{"formula": "V7ScO19", "sg": "R-3, #148", "xc": "r2SCAN", "atomic volume [Å^3/atom]": 21.6}
{"formula": "Zr2O", "sg": "Imma, #74", "xc": "r2SCAN", "atomic volume [Å^3/atom]": 16.1}
{"formula": "PdNa2Br2Cl2", "sg": "Cmce, #64", "xc": "r2SCAN+rVV10", "atomic volume [Å^3/atom]": 24.7}
{"formula": "Rb5NaAl3O12B3", "sg": "P-6, #174", "xc": "r2SCAN", "atomic volume [Å^3/atom]": 17.4}
{"formula": "Sr2Ca3V3O13", "sg": "P63/m", "xc": "r2SCAN+U", "atomic volume [Å^3/atom]": 14.3}
{"formula": "Cu8SnS6", "sg": "Pmn21", "xc": "r2SCAN", "atomic volume [Å^3/atom]": 18.5}
{"formula": "SnSrRbCsO4", "sg": "I-4, #82", "xc": "HSE06", "atomic volume [Å^3/atom]": 22.7}
{"formula": "CsNiO2F", "sg": "Ama2", "xc": "r2SCAN+U", "atomic volume [Å^3/atom]": 16.7}
{"formula": "TlAuS2", "sg": "Pmmm", "xc": "HSE06", "atomic volume [Å^3/atom]": 26.5}
{"formula": "WMoRe2", "sg": "Fm-3m", "xc": "LDA", "atomic volume [Å^3/atom]": 14.8}
{"formula": "Zr3Sb", "sg": "Cmcm, #63", "xc": "r2SCAN", "atomic volume [Å^3/atom]": 22.9}
{"formula": "Mg2Rb3ICl6", "sg": "I4/mmm, #139", "xc": "r2SCAN+rVV10", "atomic volume [Å^3/atom]": 28.6}
{"formula": "rocksalt LaN", "sg": "Fm-3m, #225", "xc": "r2SCAN", "atomic volume [Å^3/atom]": 18.7, "experimental value": "volume 18.50 Å³/atom (diffraction)"}
{"formula": "YRb3F6", "sg": "Ia-3, #206", "xc": "r2SCAN+rVV10", "atomic volume [Å^3/atom]": 22.0, "experimental value": "YRb3F6 (I4/mmm): volume 20.16 Å³/atom (diffraction)"}
{"formula": "NiMgY2O6", "sg": "P2_1/c, #14", "xc": "r2SCAN+U", "atomic volume [Å^3/atom]": 10.7}
{"formula": "LaTeCl", "sg": "Pnma, #62", "xc": "r2SCAN+rVV10", "atomic volume [Å^3/atom]": 28.2}